- NbW$_{4}$ [Fmmm], (010) surface, slab thickness = 6.7 Å: DFT (PBE) work function Φ 4.43 eV
- ZnSnSb2 [I-42d], (110) surface, 6.7 Å film: r2SCAN meta-GGA work function Φ 4.77 eV
- WCTe [Cmc21], sheet, 3 layers: PBE+D3(BJ) work function Φ 4.30 eV
- zinc-blende FeN [F-43m], (110) surface, 10.5 Å film: r2SCAN meta-GGA work function Φ 5.02 eV
- Mo$_{5}$W$_{2}$ [C2/m], (001) surface, slab thickness = 5.2 Å: r2SCAN meta-GGA work function Φ 3.85 eV
- CGe$_{2}$Si$_{2}$Sn [Imm2], (100) surface, slab thickness = 5.6 Å: r²SCAN+rVV10 work function Φ 4.97 eV
- ordered W$_{0.5}$Mo$_{0.5}$Si$_{2}$, film, in (100) orientation,, ~8 Å slab cut parallel to {001} of the tetragonal parent structure, with As occupying the outermost Si sites: AM05 work function Φ 4.66 eV
- L12 scandium trialuminide, (111) surface, slab thickness = 7.1 Å: r2SCAN meta-GGA work function Φ 4.29 eV
- SnBi, (001) film, about 10 Å thick, with Al for the outermost Sn: PBE+D3(BJ) work function Φ 4.10 eV
- 3R graphite (carbon), free-standing 2D crystal, 3 layers thick: rev-vdW-DF2 (remark: doubtful) work function Φ 4.46 eV; vs measured: C (graphene monolayer, P63/mmc): work function 4.65 eV (monolayer, ultraviolet photoemission spectroscopy)
- Nb3Mo4 [C2/m], (001) surface, 21.3 Å film: DFT-LDA work function Φ 3.36 eV
- 1T-CrTe2 [P-3m1], sheet, 4 layers: r²SCAN+rVV10 work function Φ 5.49 eV
- CoIrSi$_{4}$ [P4/mmm], (101) surface, slab thickness = 9.6 Å: DFT (PBE) (remark: doubtful: the cell's symmetry or starting geometry may have kept it from a lower structure) work function Φ 5.01 eV
- CoNiGe2 [Pmc21], (010) surface, 11.9 Å film: DFT-LDA work function Φ 4.48 eV
- AgCa$_{2}$Si, film, in (010) orientation,, thickness: approx. 8 Å, indexing: ordered cell, substitution: Au for outermost Ag: PBE+rVV10L work function Φ 2.98 eV
- ordered NbS$_{1.5}$Te$_{0.5}$ [Pmn2$_{1}$], free-standing 2D crystal, 2 layers thick: DFT (PBEsol) (remark: doubtful) work function Φ 5.82 eV
- MoTe$_{8}$Zr [P422], (100) surface, slab thickness = 19.4 Å: DFT (PBE) work function Φ 4.81 eV
- NiPtSi$_{2}$ [Pmn2$_{1}$], (100) surface, slab thickness = 10.6 Å: DFT (PBE) work function Φ 4.87 eV
- CuHf$_{2}$Pt, film, in (110) orientation,, ~9 Å thick, outermost Cu replaced by Mn: r2SCAN meta-GGA work function Φ 3.93 eV
- delta′-NbN [P63/mmc], (11-20) surface, 7.4 Å film: DFT (PBEsol) work function Φ 4.02 eV; vs measured: NbN (phase not stated): work function 3.92 eV
- face-centered cubic aluminum, (110) surface, slab thickness = 8.5 Å: WC work function Φ 3.91 eV; vs measured: work function 4.28 eV (fcc, (110) face)
- fluorite-type Al2Cu [Fm-3m], (110) surface, 10.2 Å film: DFT (PBEsol) work function Φ 4.58 eV
- AlN$_{3}$Sc$_{2}$ [C2/m], (100) surface, slab thickness = 4.6 Å: DFT-LDA work function Φ 3.52 eV
- CoP [Pnma], (100) surface, 10.0 Å film: vdW-DF2 work function Φ 5.08 eV